AlBN₂ (space group P-6m2, #187) by rev-vdW-DF2 → E_f -0.52 eV atom⁻¹
LiIrZn₂ intermetallic (space group Fm-3m, #225) by DFT (r2SCAN) → density of states within about 0.2 eV of the Fermi energy 0.264 states/eV per atom, average band velocity magnitude at EF 9.485 10⁵ m/s
In₅AlAs₆ (indium aluminum arsenide) (space group Cm, #8), +1.5% uniaxial strain along [100] by r²SCAN+D4 → calculated energy gap 0.32 eV
GdBiV₂O₈ (gadolinium bismuth vanadium oxide) (space group I-4m2, #119) by DFT-PBE → calculated density 5.721 g/cc, mean nearest-neighbour (NN) spacing 1.836 angstrom, cell parameter a 7.342 angstrom, unit cell dimension c 6.420 angstrom, average distance from the Bi site to its 8 nearest neighbors 2.462 angstrom
Ru3Rh2NiAl6 (space group Immm), +3% shear strain between [001] and [100] by DFT-PBE → mean nearest-neighbour (NN) spacing 2.567 angstrom, min. Rh–1NN distance 2.578 angstrom, longest Rh–X distance (X = first-shell neighbor) 2.587 angstrom
B20 RuGe, +1% biaxial strain in the (111) plane by hybrid DFT (HSE06) (remark: doubtful: the step to a band edge, which was taken from another method's bands, may not hold here) → calculated energy gap 0.58 eV; vs observed: unstrained RuGe (B20 cubic, P213): band gap = 0.15 eV (ceramic, electrical resistivity)
C15b Be₅Au by DFT-PBE → ν_VRH 0.170, aggregate compressional wave velocity VP 6.537 km s⁻¹, S-wave velocity of the polycrystalline material 4.121 km s⁻¹, elastic-constant Debye temperature TD 637.8 K
orthorhombic ZnSiN₂ (space group Pna2₁, #33), at 5 GPa by DFT (LDA) → calculated energy gap 3.86 eV